DFT results

[PBE] CdI2-type TiCl2: average volume per atom = 24.4 Å3/atom
[RPBE] Mo2BC (Cmcm): average volume per atom = 10.6 Å3/atom
[r²SCAN0] cubic SnRb2Br6: average volume per atom = 34.3 Å3/atom
[r²SCAN+D3] body-centered cubic W: average volume per atom = 15.8 Å3/atom [measured: volume = 15.85 Å³/atom (diffraction)]
[optB88-vdW] Ca3Ga3TaSi2O14 (P321): average volume per atom = 12.5 Å3/atom [measured: volume = 12.34 Å³/atom (293 K, diffraction)]
[rev-vdW-DF2] iodargyrite (AgI): average volume per atom = 35.0 Å3/atom [measured: volume = 34.03 Å³/atom (diffraction)]
[r²SCAN-L] rocksalt HfN (Fm-3m): average volume per atom = 11.7 Å3/atom [measured: volume = 11.53 Å³/atom (diffraction)]
[PBEsol] Heusler LiPd2Ge (Fm-3m): average volume per atom = 13.4 Å3/atom